{"formula": "trigonal silver indium selenide", "sg": "P3m1", "xc": "WC", "volume [Å³ per atom]": 28, "experimental value": "AgInSe2 (I-42d): volume = 27.00 Å³/atom (diffraction)"}
{"formula": "trigonal silver hafnium nitride AgHf2N3", "sg": "P-3m1", "xc": "DFT-LDA", "hole mass (harmonic mean over directions) [m_e]": 0.895}
{"formula": "tetragonal CrMoS4Cl", "sg": "P4/nmm", "xc": "HSE06 hybrid DFT", "net moment [μB per atom]": 0.0}
{"formula": "monoclinic Cd5SnS5Se", "sg": "Pm", "case": "at the lattice parameters of Pb5SnS5Se", "xc": "DFT (PBEsol)", "hole mass (harmonic mean over directions) [m_e]": 0.656}
{"formula": "orthorhombic ruthenium tetracarbonyl", "sg": "Ibam", "xc": "r²SCAN+rVV10", "lattice constant a [Å]": 6.726, "lattice constant b [Å]": 13.88, "lattice constant c [Å]": 5.718, "density [g/cm³]": 2.651, "mean distance to the nearest neighbour [Å]": 1.238, "experimental value": "a = 7.06 Å (295 K, powder X-ray diffraction, on the paper's own axes)"}
{"formula": "orthorhombic ZrZnPbAl intermetallic", "sg": "Pmmm", "xc": "r2SCAN meta-GGA", "lattice constant a [Å]": 4.182, "lattice constant b [Å]": 4.191, "lattice constant c [Å]": 4.483, "density [g/cm³]": 8.259, "mean distance to the nearest neighbour [Å]": 2.960, "shortest distance from Pb to its first shell of neighbours [Å]": 2.960}
{"formula": "Sc2PtAgAl4", "sg": "Amm2", "xc": "mBEEF", "remark": "doubtful: it includes the strain energy of another functional's geometry", "energy of formation [eV per atom]": -0.8}
{"formula": "ZnHfNbC", "sg": "P2/m", "xc": "r²SCAN+SOC", "calculated band gap [eV]": 0.0}
{"formula": "tetragonal NbPt8 intermetallic", "sg": "I4/mmm", "xc": "rev-vdW-DF2", "remark": "doubtful: it includes the strain energy of another functional's geometry", "energy of formation [eV per atom]": -0.4}
{"formula": "rhombohedral lithium lanthanum iron oxide LiLa2FeO6", "sg": "R-3", "case": "-3% (11-20) biaxial strain", "xc": "r2SCAN meta-GGA", "remark": "not the ground state", "net moment [μB per atom]": 0.3}
{"formula": "triclinic Ru2P2SeS", "sg": "P-1", "case": "P-1 ordered phase, 36% dissimilar pairs", "xc": "HSE06 hybrid DFT", "energy of formation [eV per atom]": -0.7}
{"formula": "tetragonal Hf3Ti3Ni4Zn2 intermetallic", "sg": "I4mm", "case": "I4mm ordered phase, 78% dissimilar pairs", "xc": "r2SCAN meta-GGA", "density of states within about 0.4 eV of the Fermi level [states/eV per atom]": 1.085, "energy relative to the I4/mmm order with 100% unlike pairs [meV/atom]": 2.442}